DFT results

At the AM05 level, AgAlO2 [Pna2_1, #33] shows a cell volume per atom of 12.7 Å³ per atom. Measurements on it find a volume of 12.73 Å³/atom (diffraction).
At the MACE-MPA-0 (machine-learned potential) level, ordered Pd2In0.5Ga0.5Al2 [C2/m, #12] (at a pressure of 9 GPa) shows a cell volume per atom of 16.0 Å³ per atom.